DFT results

SevenNet-0 (machine-learned potential) predicts that CaIn5O8 (F-43m, cubic) (pressure: 5 GPa) has a volume of 14.2 Å³/atom.
hybrid DFT (HSE06) predicts that ordered Sn1.5Si1.5N4 (C2, monoclinic) (uniaxial strain ∥ [001]: +1%) has a volume of 12.0 Å³/atom.
DFT (r2SCAN) predicts that Mn2IrNi3Ga2 (P-4m2) has a volume of 12.6 Å³/atom.
DFT (LDA) predicts that InSbSe2 (R-3m, rhombohedral) has a volume of 25.2 Å³/atom.
PET-OMat-S (machine-learned potential) predicts that NaGaSb (C2/m) has a volume of 29.1 Å³/atom.
DFT-PBEsol gives Ni5CoPd3Pt (Pmm2) a volume of 12.3 Å³/atom.
SevenNet-0 (machine-learned potential) gives Cd3ZnS2Te2 (P3m1, trigonal) a volume of 29.5 Å³/atom.
DFT (LDA) gives GaSe (F-43m) a volume of 27.1 Å³/atom. Measurements on GaSe (P63/mmc) find a volume of 24.13 Å³/atom (diffraction).
DFT (r2SCAN) gives CaFeN3 (Cmcm, orthorhombic) a volume of 12.3 Å³/atom.
PET-OMat-S (machine-learned potential) predicts that Sc2MnNi3 (Cmmm, orthorhombic) has a volume of 14.5 Å³/atom.
rVV10 gives Hf2NbSnS8 (P2/m, monoclinic) (uniaxial strain ∥ [001]: -2%) a volume of 22.1 Å³/atom.
DFT-PBEsol predicts that PtCo4In (P-6m2, hexagonal) has a volume of 12.9 Å³/atom.
DFT (r2SCAN) gives HgZn4S2Te3 (Cm) a volume of 25.9 Å³/atom.
PET-MAD-S 1.6 (machine-learned potential) predicts that Ba2Cu4Sn3Bi (P-4m2, tetragonal) (+2% isotropic strain within the (100) plane) has a volume of 24.7 Å³/atom.
PET-OMat-S (machine-learned potential) predicts that PdCo2B (Cmcm) has a volume of 10.5 Å³/atom.
HISS predicts that Ta2W3Ti2 (R-3m, rhombohedral) has a volume of 16.4 Å³/atom.